SmZn (Pm-3m): calculated and measured properties

Volume: calculated: r2SCAN 23.7 Å³/atom; PBE 24.06 Å³/atom | lab: 23.76 Å³/atom (diffraction)